Task: estimate the PBE0-1/3 result for tetragonal Zn3Se2Te in I-4m2, no. 119 (+1% uniaxial strain along [100]).
Answer: calculated band gap 3.2 eV

Q: What does GW (G0W0@PBE) give for paraelectric lithium tantalate?
A: The calculated smallest direct gap is 4.726 eV.
In the lab, LiTaO3 (R3c) shows a smallest direct gap of 4.9 eV (298 K).

Q: What does vdW-DF3-opt1 give for cubic SnMg6SiNF in F-43m, no. 216 (-2.4% uniaxial strain along [111], other dimensions held)?
A: The energy relative to the unstrained cell is 3.976 meV/atom and the uniaxial stress, positive in tension is -3.254 GPa.

Q: What does PBEsol give for α-CV2 (+2% uniaxial strain along [100])?
A: The volume is 11 Å³ per atom.
Experimentally, unstrained CV2 (Pbcn) has a volume of 10.99 Å³/atom (diffraction).

Q: What does MACE-MPA-0 (machine-learned potential) give for CaSrZr2O6 in I-42m (at 4 GPa)?
A: The volume is 14 Å³ per atom.

Task: estimate the LDA+SOC result for bcc iron (-2.4% uniaxial strain along [111]).
Answer: net moment 2.0 μB per atom
Experiment gives unstrained Fe (Im-3m) a saturation moment per atom of 2.22 μB (ground state).

Q: What does r2SCAN give for Ag3Bi2 in C2/m (remark: doubtful)?
A: The β of the conventional cell is 117.2 °.

Task: estimate the LAK result for tetragonal Al3NiPt2 in P-4m2, no. 115 (at 16 GPa).
Answer: calculated band gap 0.0 eV